DFT results

tetragonal tin zinc oxide (SnZnO₂) [#99] / r2SCAN / electronic density of states near the Fermi level (within about 0.4 eV): 0.117 states/eV per atom
orthorhombic tin iron germanide (SnFeGe) [#46], no spin / PBEsol (remark: doubtful) / electronic density of states near the Fermi level (within about 0.4 eV): 0.977 states/eV per atom / total energy with respect to the ferromagnetically initialised solution: 178.8 meV per Fe atom
orthorhombic zinc nickel oxide (ZnNi₂O₄) [#63] / PBEsol (remark: not the ground state; doubtful) / electronic density of states near the Fermi level (within about 0.4 eV): 0.578 states/eV per atom / relative energy vs. the I41/a polymorph: 101.5 meV/atom
TaNb3Co8 [R3m], +3% biaxial strain in the (0001) plane / PBEsol / electronic density of states near the Fermi level (within about 0.4 eV): 1.575 states/eV per atom / total energy per atom referenced to zero strain: 33.13 meV/atom / mean biaxial stress (tension positive): 13.57 GPa
Ta3NbS10 [P4mm], at 2 GPa / PBE / electronic density of states near the Fermi level (within about 0.4 eV): 0.423 states/eV per atom
tetragonal hafnium vanadium nitride (HfVN₂) [#123], spins ferromagnetic / LDA / electronic density of states near the Fermi level (within about 0.4 eV): 0.728 states/eV per atom / largest single-site spin moment (m_max): 0.000 Bohr magnetons
monoclinic niobium titanium oxide (NbTi₃O₈) [#10], -1% biaxial strain in the (010) plane / rSCAN (remark: doubtful) / electronic density of states near the Fermi level (within about 0.4 eV): 0.333 states/eV per atom
tetragonal Ti₂NbW₃Al₁₀ intermetallic [#99], +3% biaxial strain in the (110) plane, other dimensions held / MS2 / electronic density of states near the Fermi level (within about 0.4 eV): 0.509 states/eV per atom
tetragonal nickel copper antimonide (NiCu₈Sb₃) [#119], +0.5% uniaxial strain along [001] / PBEsol / electronic density of states near the Fermi level (within about 0.4 eV): 0.374 states/eV per atom / total energy per atom referenced to zero strain: 0.044 meV/atom / axial stress under uniaxial loading (tensile positive): 0.557 GPa
tetragonal MnFeNi₆ intermetallic [#123] / LDA / electronic density of states near the Fermi level (within about 0.4 eV): 0.943 states/eV per atom / spin polarization P close to the Fermi level: -16.74 % / largest single-site spin moment (m_max): 2.962 Bohr magnetons
trigonal Ge₆Si₅C [#156], -0.8% biaxial strain in the (11-20) plane / GFN1-xTB (tight binding) / electronic density of states near the Fermi level (within about 0.4 eV): 0.148 states/eV per atom
monoclinic In₂Al₄N₃As₃ [#8] / WC / electronic density of states near the Fermi level (within about 0.4 eV): 0.047 states/eV per atom
hexagonal chromium iron cobalt phosphide (CrFeCo₂P₂) [#189] / PBEsol / electronic density of states near the Fermi level (within about 0.4 eV): 0.879 states/eV per atom / spin polarization P close to the Fermi level: -16.32 % / largest single-site spin moment (m_max): 1.862 Bohr magnetons
tetragonal NbZrGe₂O₈ [#115], at 1.5 GPa / PBE (remark: doubtful) / electronic density of states near the Fermi level (within about 0.4 eV): 0.174 states/eV per atom
TiMo2ReS8 [P3m1] / PBE+D3(BJ) / electronic density of states near the Fermi level (within about 0.4 eV): 0.297 states/eV per atom / spin polarization P close to the Fermi level: 18.05 % / largest single-site spin moment (m_max): 0.454 Bohr magnetons
orthorhombic AuAg intermetallic [#74] / r2SCAN / electronic density of states near the Fermi level (within about 0.4 eV): 0.290 states/eV per atom
MgCo6P4 [P-6m2], +2% uniaxial strain along [0001] / PBEsol / electronic density of states near the Fermi level (within about 0.4 eV): 0.574 states/eV per atom / total energy per atom referenced to zero strain: 3.093 meV/atom / axial stress under uniaxial loading (tensile positive): 4.406 GPa
orthorhombic titanium vanadium oxide (Ti₃VO₈) [#65], -1.2% biaxial strain in the (001) plane / TPSS (remark: doubtful) / electronic density of states near the Fermi level (within about 0.4 eV): 0.236 states/eV per atom / spin polarization P close to the Fermi level: 87.01 %
trigonal tantalum vanadium selenide (Ta₃VSe₈) [#156] / PBEsol / electronic density of states near the Fermi level (within about 0.4 eV): 0.618 states/eV per atom / spin polarization P close to the Fermi level: -7.80 % / largest single-site spin moment (m_max): 0.810 Bohr magnetons
trigonal PbSi₇C₄Ge₄ [#156], at 7.5 GPa / GFN1-xTB (tight binding) / electronic density of states near the Fermi level (within about 0.4 eV): 0.278 states/eV per atom
monoclinic Co₃Ni₃P₂As₄ [#8] / PBEsol / electronic density of states near the Fermi level (within about 0.4 eV): 0.464 states/eV per atom
trigonal Au₂CuSn₃ intermetallic [#164], +1.5% uniaxial strain along [0001] / PBE / electronic density of states near the Fermi level (within about 0.4 eV): 0.346 states/eV per atom
Ti8CN3 [C222], +3% biaxial strain in the (001) plane / PBE / electronic density of states near the Fermi level (within about 0.4 eV): 0.513 states/eV per atom
cubic SrVO₃, no spin / PBE / electronic density of states near the Fermi level (within about 0.4 eV): 0.343 states/eV per atom / total energy referenced to the ferromagnetically initialised calculation: 9.12 meV per V atom
rhombohedral MoCoAl₁₀ intermetallic [#148], +0.8% biaxial strain in the (0001) plane / PBEsol / electronic density of states near the Fermi level (within about 0.4 eV): 0.476 states/eV per atom / total energy per atom referenced to zero strain: 1.061 meV/atom / mean biaxial stress (tension positive): 1.455 GPa
tetragonal CrN (chromium(III) nitride) [#139], -1.5% biaxial strain in the (001) plane / PBEsol / electronic density of states near the Fermi level (within about 0.4 eV): 0.771 states/eV per atom / largest single-site spin moment (m_max): 2.054 Bohr magnetons / total energy per atom referenced to zero strain: 8.952 meV/atom / mean biaxial stress (tension positive): -11.39 GPa; vs experimental value: unstrained CrN (orthorhombic antiferromagnetic, Pnma): ordered moment = 2.36 μB (for Cr, neutron diffraction)
monoclinic NbWS₃Te [#6], +1% biaxial strain in the (001) plane / r2SCAN+rVV10 (remark: doubtful) / electronic density of states near the Fermi level (within about 0.4 eV): 0.444 states/eV per atom
monoclinic Sn₄SSe₄Te₃ [#6], on the lattice of Mo4SSe4Te3 / LDA / electronic density of states near the Fermi level (within about 0.4 eV): 0.374 states/eV per atom
monoclinic HfTi₃Ge₂Si₆ [#3], +0.75% biaxial strain in the (001) plane / PBE / electronic density of states near the Fermi level (within about 0.4 eV): 0.366 states/eV per atom / total energy per atom referenced to zero strain: 1.327 meV/atom / mean biaxial stress (tension positive): 2.079 GPa
cubic rhodium oxide (Rh₃O₄) [#227] / PBE / electronic density of states near the Fermi level (within about 0.4 eV): 0.865 states/eV per atom
trigonal VMoSSeTe₂ [#156], at 1 GPa / PBE+D3(BJ) / electronic density of states near the Fermi level (within about 0.4 eV): 0.350 states/eV per atom / spin polarization P close to the Fermi level: -23.91 % / largest single-site spin moment (m_max): 0.678 Bohr magnetons
monoclinic titanium ruthenium oxide (TiRuO₄) [#14], +2% biaxial strain in the (010) plane / LDA / electronic density of states near the Fermi level (within about 0.4 eV): 0.686 states/eV per atom / largest single-site spin moment (m_max): 0.001 Bohr magnetons